Computed values

DFT-PBEsol predicts that In6PSb5 (Pmmm) has a cell volume per atom of 25 Å³ per atom. DFT (r2SCAN) gives tetragonal Sr3NiN2O (P4/mmm, #123) (remark: not the ground state) a cell volume per atom of 18 Å³ per atom. PET-OMAD-S (machine-learned potential) predicts that orthorhombic ScTa5 (Cmmm, #65) (at 1 GPa) has a cell volume per atom of 18 Å³ per atom. HSE12 gives monoclinic NiCu6 (C2/m, #12) a cell volume per atom of 12 Å³ per atom. DFT-PBEsol predicts that Au3AlSbBi (P21/m) has a cell volume per atom of 22 Å³ per atom. PET-MAD-S 1.6 (machine-learned potential) predicts that hexagonal Pd2Ge (P-62m, #189) has a cell volume per atom of 15 Å³ per atom. DFT (r2SCAN) gives MoNi7 (P-6m2) (-1% biaxial strain in the (0001) plane) a cell volume per atom of 11 Å³ per atom. DFT (r2SCAN) predicts that monoclinic NiNb4 (C2/m, #12) has a cell volume per atom of 16 Å³ per atom. rev-vdW-DF2 predicts that AlB3N3As (Pm) has a cell volume per atom of 10 Å³ per atom. hybrid DFT (HSE06) predicts that tetragonal Re3Pt12Cu (P4/mmm, #123) has a cell volume per atom of 15 Å³ per atom. hybrid DFT (HSE06) gives tetragonal BaLa2FeS5 (I4/mcm, #140) (magnetic ordering: ferromagnetic) a cell volume per atom of 24 Å³ per atom. MACE-MPA-0 (machine-learned potential) gives tetragonal VZn (P4/nmm, #129) a cell volume per atom of 13 Å³ per atom. vdW-DF2 predicts that tetragonal InScBi (P4/nmm, #129) has a cell volume per atom of 31 Å³ per atom. DFT-PBEsol predicts that orthorhombic Ba2CdTe3 (Pnma, #62) has a cell volume per atom of 36 Å³ per atom. Experiment gives it a volume of 37.20 Å³/atom (293 K, diffraction). DFT (LDA) predicts that orthorhombic ScTiNi (Pnma, #62) has a cell volume per atom of 16 Å³ per atom. DFT (LDA) gives tetragonal ZnBiNO (P4/nmm, #129) (at 12 GPa) a cell volume per atom of 12 Å³ per atom. DFT (r2SCAN) predicts that orthorhombic Co3Pt5 (Pmm2, #25) has a cell volume per atom of 14 Å³ per atom. hybrid DFT (HSE06) gives monoclinic KLiCd3O4 (Cm, #8) a cell volume per atom of 15 Å³ per atom. DFT (r2SCAN) gives tetragonal MnCu3Zn4 (P4/mmm, #123) (ε_biax = -1.5% in the (100) plane) (remark: doubtful) a cell volume per atom of 13 Å³ per atom. DFT (r2SCAN) gives tetragonal MgFeO2 (P4/mmm, #123) a cell volume per atom of 10 Å³ per atom. DFT (r2SCAN) predicts that cubic Lu3ScSb4 (Pm-3m, #221) (under uniaxial strain of +1.5% in the [111] direction) has a cell volume per atom of 28 Å³ per atom. DFT-PBEsol predicts that monoclinic Sr3Zn4Si2 (C2/m, #12) has a cell volume per atom of 23 Å³ per atom. r²SCAN+D3(BJ) gives As8Te3 (R-3m) a cell volume per atom of 24 Å³ per atom. DFT (LDA) predicts that Ca2Pd3Ga (R-3m) has a cell volume per atom of 18 Å³ per atom.